DFT results

| Crystal | Space group | System | Functional | Remark | Result | lab value |
|---|---|---|---|---|---|---|
| Al1 Ni6 Zr1 | P4/mmm | - | EAM (force field) | - | lowest zone-centre optic mode frequency (negative when imaginary) 113.5 cm⁻¹ | - |
| ordered HgSe0.75Te0.25 | Cm | - | PET-MAD-S 1.6 (machine-learned potential) | - | lowest zone-centre optic mode frequency (negative when imaginary) 10.23 cm⁻¹ | - |
| gallium antimonate (GaSbO4) | P2/c | - | DFT-PBEsol | - | lowest zone-centre optic mode frequency (negative when imaginary) 156.7 cm⁻¹; mean electronic dielectric constant ε_∞ 4.777; static refractive index n(0) averaged over directions 2.186 | - |
| Cu2 Hg1 Se2 Sn1 Te2 | Fmm2 | - | optB88-vdW | - | lowest zone-centre optic mode frequency (negative when imaginary) 23.59 cm⁻¹ | - |
| Sr4N2HI | R-3m | - | DFT-r2SCAN | - | lowest zone-centre optic mode frequency (negative when imaginary) 41.70 cm⁻¹; mean electronic dielectric constant ε_∞ 5.050; static refractive index n(0) averaged over directions 2.247; signed birefringence (n_ε − n_ω) -0.020 | - |
| O3-type sodium cobalt oxide | - | +2% isotropic strain within the (0001) plane | DFT-PBEsol | - | lowest zone-centre optic mode frequency (negative when imaginary) 193.0 cm⁻¹; Tr(κ_L)/3 at room temperature 30.36 W/mK; κ_ph(300 K) perpendicular to the c axis 39.86 W/mK; κ_ph ∥ c at room temperature 11.36 W/mK; average κ_L at room temperature (isotopically pure) 30.38 W/mK | unstrained NaCoO2 (R-3m): thermal conductivity 37 W/(m K) (in the basal plane, 300 K) |
| CaLi2Zn2 | I4/mmm | - | DFT-r2SCAN | - | lowest zone-centre optic mode frequency (negative when imaginary) -76.08 cm⁻¹ | - |
| SrCu2SiSe2Te2 | C2 | on the lattice of BaCu2SiSe2Te2 | DFT-HSE06 | - | lowest zone-centre optic mode frequency (negative when imaginary) 44.16 cm⁻¹ | - |
| Mo1 N4 Zn3 | Pmn2_1 | -1% isotropic strain within the (001) plane | DFT-r2SCAN | - | lowest zone-centre optic mode frequency (negative when imaginary) 108.2 cm⁻¹; mean electronic dielectric constant ε_∞ 7.060; static refractive index n(0) averaged over directions 2.657 | - |
| Al5 As1 Ga1 P5 | Cm | at 1 GPa | DFT-r2SCAN | - | lowest zone-centre optic mode frequency (negative when imaginary) 87.93 cm⁻¹; mean electronic dielectric constant ε_∞ 7.793; static refractive index n(0) averaged over directions 2.792 | - |
| Cu3 Mg2 P1 | R-3m | - | MACE-MPA-0 (machine-learned potential) | - | lowest zone-centre optic mode frequency (negative when imaginary) 92.37 cm⁻¹ | - |
| Mn1 Ta2 V2 W1 | P4mm | - | DFT-PBEsol | - | lowest zone-centre optic mode frequency (negative when imaginary) 63.79 cm⁻¹ | - |
| osmium disilicide (OsSi2) | Fm-3m | - | DFT-r2SCAN | - | lowest zone-centre optic mode frequency (negative when imaginary) 242.2 cm⁻¹ | - |
| In7 N1 P6 | I-4m2 | - | DFT-PBEsol | - | lowest zone-centre optic mode frequency (negative when imaginary) 40.49 cm⁻¹ | - |
| MgYAlSi2 | P3m1 | - | DFT-HSE06 | - | lowest zone-centre optic mode frequency (negative when imaginary) 154.7 cm⁻¹ | - |
| Cu1 Pt3 | I4/mmm | - | HSE03 | - | lowest zone-centre optic mode frequency (negative when imaginary) -84.30 cm⁻¹ | - |
| Hg2Cd4S3Se3 | P3m1 | - | SOGGA | - | lowest zone-centre optic mode frequency (negative when imaginary) 18.85 cm⁻¹ | - |
| Hf1 O4 Sn1 | C2/c | +0.75% isotropic strain within the (100) plane | DFT-PBEsol | - | lowest zone-centre optic mode frequency (negative when imaginary) 107.2 cm⁻¹; mean electronic dielectric constant ε_∞ 5.049; static refractive index n(0) averaged over directions 2.247 | - |
| Cd1 Hg1 Te4 Zn2 | P3m1 | - | DFT-PBEsol | - | lowest zone-centre optic mode frequency (negative when imaginary) 19.90 cm⁻¹; Tr(κ_L)/3 at room temperature 2.032 W/mK; κ_ph(300 K) perpendicular to the c axis 2.387 W/mK; average κ_L at room temperature (isotopically pure) 2.061 W/mK | - |
| gamma-TiCu | P4/nmm | (100) in-plane biaxial strain of +2.4%, no out-of-plane cell relaxation | GAM | - | lowest zone-centre optic mode frequency (negative when imaginary) 175.6 cm⁻¹ | - |
| H1 I1 S1 Ti1 | R3m | - | PET-OMat-S+D3(BJ) (machine-learned potential) | - | lowest zone-centre optic mode frequency (negative when imaginary) 136.5 cm⁻¹ | - |
| Al1 Ga1 S1 Se1 | P3m1 | - | DFT (LDA) | - | lowest zone-centre optic mode frequency (negative when imaginary) 73.78 cm⁻¹ | - |
| O3 Sr1 | Aea2 | shear strain of +4.5% between the [100] and [010] directions | DFT-PBEsol | - | lowest zone-centre optic mode frequency (negative when imaginary) 58.06 cm⁻¹; mean electronic dielectric constant ε_∞ 3.107; static refractive index n(0) averaged over directions 1.763 | - |
| Lu3 Mg1 Y2 | P4/mmm | - | vdW-DF2 | - | lowest zone-centre optic mode frequency (negative when imaginary) 43.76 cm⁻¹ | - |
| Al1 Ca1 Hf1 Ir1 | F-43m | - | DFT-r2SCAN | - | lowest zone-centre optic mode frequency (negative when imaginary) 127.5 cm⁻¹ | - |
| Cs2 Se4 Tl1 V1 | I-42m | -1.5% uniaxial deformation along [110] | DFT-HSE06 | - | lowest zone-centre optic mode frequency (negative when imaginary) 28.92 cm⁻¹ | - |
| Ge1 Ti1 Zn1 | P-6m2 | - | DFT-HSE06 | doubtful: it relaxed to a cell whose proportions differ from the given one's by over 8% | lowest zone-centre optic mode frequency (negative when imaginary) 71.30 cm⁻¹ | - |
| Ag4 Au1 Sn1 | C2/m | - | MACE-MPA-0 (machine-learned potential) | - | lowest zone-centre optic mode frequency (negative when imaginary) 48.29 cm⁻¹ | - |
| Cl4 I2 Rb2 Se1 | I4/m | - | r2SCAN+D4 | - | lowest zone-centre optic mode frequency (negative when imaginary) 16.71 cm⁻¹; mean electronic dielectric constant ε_∞ 4.233; static refractive index n(0) averaged over directions 2.057; signed birefringence (n_ε − n_ω) 0.379 | - |
| BaLa2Cd | P4mm | - | DFT-HSE06 | - | lowest zone-centre optic mode frequency (negative when imaginary) 52.12 cm⁻¹ | - |
| Al2 Ga3 Ru1 | R-3m | - | PET-OMat-S (machine-learned potential) | - | lowest zone-centre optic mode frequency (negative when imaginary) -82.36 cm⁻¹ | - |
| EuAgSeF | P4/nmm | - | DFT-HSE06 | - | lowest zone-centre optic mode frequency (negative when imaginary) 44.66 cm⁻¹ | - |